Computed values

[r2SCAN+rVV10] CsAgPaTe3 (space group P21/m, no. 11): V/N = 37.8 Å^3/atom
[r2SCAN] KOCN (potassium cyanate) (space group R3m, no. 160): V/N = 19.8 Å^3/atom
[r2SCAN] Sr2AgAuO4 (space group C2/m, no. 12): V/N = 15.6 Å^3/atom
[r2SCAN] WFe2Be (space group Fm-3m, no. 225): V/N = 11.7 Å^3/atom
[r2SCAN] Hf4AlBi2 (space group I4/mcm, no. 140): V/N = 23.2 Å^3/atom
[r2SCAN] Na2Cr2SnS6 (space group C2/m, no. 12): V/N = 20.4 Å^3/atom
[r2SCAN] LiNiU2S5 (space group Cmc21, no. 36): V/N = 18.9 Å^3/atom
[r2SCAN] Sc3Au5 (space group P4/mmm, no. 123): V/N = 18.6 Å^3/atom
[r2SCAN+U] Ca2NpO5 (space group C2/c): V/N = 15.0 Å^3/atom
[r2SCAN] BaNiPu2S4 (space group Cmcm, no. 63): V/N = 23.2 Å^3/atom
[r2SCAN] AcAmB12 (space group P4/mmm, no. 123): V/N = 10.4 Å^3/atom
[r2SCAN] Rb5OsO6 (space group C2/m, no. 12): V/N = 18.9 Å^3/atom
[r2SCAN] NbMnAs (space group P-62m): V/N = 15.2 Å^3/atom
[r2SCAN+U+rVV10] Rb3Tl3CrBr8 (space group C2/m, no. 12): V/N = 38.8 Å^3/atom
[r2SCAN] LiBaCoH6 (space group P312, no. 149): V/N = 11.2 Å^3/atom
[r2SCAN+rVV10] SiH2S (space group Pmmn, no. 59): V/N = 15.9 Å^3/atom
[r2SCAN] MnNiPtIn (space group F-43m, no. 216): V/N = 15.2 Å^3/atom
[r2SCAN] CoRh5 (space group P4/mmm, no. 123): V/N = 13.3 Å^3/atom
[r2SCAN+rVV10] C13H10BrN5O8 (space group P1): V/N = 10.4 Å^3/atom; vs experiment: volume 11.13 Å³/atom (173 K, diffraction)
[r2SCAN] LaAuAl4 (space group Cmcm): V/N = 19.9 Å^3/atom
[r2SCAN] Zr2Pd2InSb (space group I-42d): V/N = 21.4 Å^3/atom
[r2SCAN] Pd4Ag3Al (space group I4/mmm, no. 139): V/N = 15.6 Å^3/atom
[r2SCAN+rVV10] Cs3Bi2UTe6 (space group C2/m): V/N = 40.9 Å^3/atom
[r2SCAN] Sr3Zn2Sn4 (space group C2/m, no. 12): V/N = 28.4 Å^3/atom